Computed values

Within r2SCAN, monoclinic Tl3LuIn2Se6 [C2/m, no. 12] is found to have a mass density of 7.46 g/cc, an energy relative to competing phases of 40 meV/atom and a cohesive energy Ec of 3.47 eV atom⁻¹.
cubic Li2WO4 (dilithium tungstate) [Fd-3m, no. 227] was studied in PBE0, where its volume per atom equals 11 Å^3/atom. Experimentally, Li2WO4 (C2/c) has a volume of 10.36 Å³/atom (diffraction).
Within r2SCAN, Pt27Cu5 [I4/mmm] is found to have a volume per atom of 15 Å^3/atom.
cubic HfPtSn (111) [F-43m, no. 216] was studied in r2SCAN+rVV10, where its surface energy equals 2.0 J/m2.
Within HSE06, rhombohedral Y2MgTe4 [R-3m, no. 166] is found to have a calculated energy band gap of 1.8 eV.
The (010) surface of Ta5GaSi3 [Pnma] was studied in r2SCAN, where its work function equals 4.8 eV.
Within r2SCAN+rVV10, CsK3Si2As4 [Cm] is found to have a net magnetization of 0.0 μB/atom.
hexagonal HfTi4C4As [P-6m2, no. 187] was studied in r2SCAN, where its bulk modulus equals 215 GPa.
Within HSE06+D3, tetragonal Cs2LiAgTe2 [P-4m2, no. 115] is found to have a calculated energy band gap of 2.1 eV.
Within r2SCAN, cubic V3Ga2N [P4132, no. 213] is found to have a volume per atom of 12 Å^3/atom.
trigonal CuInZrSe2S [P-3m1, no. 164] was studied in r2SCAN+rVV10, where its volume per atom equals 22 Å^3/atom.
tetragonal Ba2Mg4Ir3 [I4/mmm, no. 139] was studied in r2SCAN+rVV10, where its volume per atom equals 23 Å^3/atom.